Simulation summary

Crystal  Symmetry  Case  Theory  Remark  Result  measured
Cu4OS  P-43m, #215  uniaxially strained by +1% along [111]  PET-OMAD-S+D3(BJ) (machine-learned potential)  -  energy relative to the unstrained cell -0.126 meV/atom; uniaxial stress, positive in tension -0.838 GPa  -
sodium monoxide  Pn-3m, #224  -  PET-OMAD-S (machine-learned potential)  -  bulk modulus 34 GPa  Na2O (Fm-3m): bulk modulus 55.6 GPa (synchrotron powder X-ray diffraction in a diamond anvil cell)
cubic molybdenum monocarbide  Fm-3m, #225  -  DFT-PBE  -  density of states within about 0.2 eV of the Fermi level 0.648 states/eV per atom; mean Fermi velocity 5.718 10⁵ m/s; shear modulus (Hill average) 160.5 GPa; Young's modulus (Hill average) 415.1 GPa; elastic constant C11 668.2 GPa; elastic constant C12 168.4 GPa  -
Al2Co  P-3m1, #164  at 8 GPa  DFT-PBEsol  without LO-TO splitting  top optical phonon 391 cm-1  -
Hf4Al2CN  P-3m1  +1.5% biaxial strain in the (0001) plane  PET-MAD-S 1.6 (machine-learned potential)  -  volume 16.4 Å³/atom  -
Mg2ZnO3  I4/mmm  +1.6% biaxial strain in the (001) plane  DFT-PBEsol  -  lowest optical phonon at the zone centre (negative if imaginary) 153.0 cm⁻¹; mean electronic relative permittivity 3.875; long-wavelength refractive index (mean over directions) 1.968; birefringence (extraordinary less ordinary index) -0.044  -
HfZr2C3  P-3m1, #164  -  r2SCAN+rVV10  -  density of states within about 0.2 eV of the Fermi level 0.127 states/eV per atom  -
Hf4AlN3  P63/mmc  -  PET-OMAD-S (machine-learned potential)  without LO-TO splitting  top optical phonon 558 cm-1  -
Ta2Hg2O7  Fd-3m, #227  -  DFT-PBE  -  hole mass (harmonic mean over directions) 1.318 m_e  -
SnZrPb2O6  Pmm2, #25  -  SevenNet-l3i5 (machine-learned potential)  -  energy of formation -1.90 eV/atom  -
anosovite-type tritantalum pentanitride  -  -1% isotropic strain within the (001) plane  DFT-PBEsol  -  hole mass (harmonic mean over directions) 0.520 m_e; energy relative to the unstrained cell 4.237 meV/atom; mean in-plane stress, positive in tension -5.256 GPa  -
Zr3SiO8  P2/m, #10  -  DFT-r2SCAN  -  hole mass (harmonic mean over directions) 2.123 m_e  -
Hg3S2Se  C2  -  PET-OMAD-S+D3(BJ) (machine-learned potential)  -  bulk modulus 40 GPa  -
Ga3AlP2Sb2  Amm2  -  PBE+D3(BJ)  -  volume 24.4 Å³/atom  -
SrCeO3  P3m1  +2.4% biaxial strain in the (0001) plane  PBE+D3  -  volume 15.7 Å³/atom  -
ordered AlSb0.5As0.5  R3m, #160  ε_biax = -2.4% in the (0001) plane, all other strains zero  MS2  -  calculated band gap 0.98 eV  -
Cr2I2ClBr3  -  atomically thin sheet  DFT-HSE06  doubtful  ionization energy 7.21 eV  -
WCTe  Cmc21, #36  -  DFT (LDA)  -  density of states within about 0.2 eV of the Fermi level 0.490 states/eV per atom  -
NiSnS2  P-3m1  -  MACE-MPA-0 (machine-learned potential)  -  bulk modulus 76 GPa  -
Al2Cd3Pt3  Pmm2, #25  -  DFT-PBE  -  density of states within about 0.2 eV of the Fermi level 0.315 states/eV per atom  -
V2NaO5  Pmmn, #59  relaxed from the Pmn2_1 phase  r2SCAN0  -  net moment 0.12 μB/atom  -
TaWSi4  Cmme, #67  -  DFT-PBE  -  density of states within about 0.4 eV of the Fermi level 0.234 states/eV per atom  -
YMg4Ca  P-6m2, #187  -1.6% isotropic strain within the (0001) plane  DFT-PBEsol  -  strain normal to the (0001) plane 0.921 %  -
B3 aluminum monophosphide  -  ε_biax = +2.4% in the (110) plane, all other strains zero  GW (G0W0@PBE)  -  calculated smallest direct gap 3.441 eV  unstrained AlP (zincblende, F-43m): smallest direct gap 3.62 eV (300 K, excitonic gap, photoluminescence)
Ti3PbBa2O9  Cmm2, #35  -  MACE-MPA-0 (machine-learned potential)  -  shear modulus (Hill average) 38.90 GPa; Young's modulus (Hill average) 98.61 GPa; Poisson's ratio (Hill average) 0.267; longitudinal speed of sound in a polycrystal 4.419 km/s; transverse speed of sound in a polycrystal 2.490 km/s; elastic Debye temperature 345.7 K  -
ordered Mg0.5Zn0.5O  P-6m2, #187  -1.5% isotropic strain within the (10-10) plane  DFT-PBEsol  -  mean electron mass 0.24 m_e  -
MoSnSe2Te2  P-6m2, #187  -  PBE+D3(BJ)  -  bulk modulus 45 GPa  -
AlIn2Sb3  P3m1, #156  -  DFT-PBEsol  -  elastic constant C44 20.42 GPa; Poisson's ratio (Hill average) 0.285; Vickers hardness (empirical estimate) 3.496 GPa; longitudinal speed of sound in a polycrystal 3.832 km/s; transverse speed of sound in a polycrystal 2.100 km/s; elastic Debye temperature 217.8 K  -
MgCu2O3  Cmc21  -  DFT-PBEsol  -  net moment 0.25 μB/atom  -
yttrium oxide iodide  P4/nmm, #129  cell parameters taken from LaOI  DFT-PBE  -  calculated smallest direct gap 3.311 eV  -
InAg2  Pmm2, #25  -1.2% isotropic strain within the (100) plane  PBE+D3  -  density of states within about 0.4 eV of the Fermi level 0.291 states/eV per atom; mean in-plane stress, positive in tension -1.505 GPa  -
Ga2Se2Te  R-3m, #166  -  vdW-DF  -  energy of formation -0.35 eV/atom  -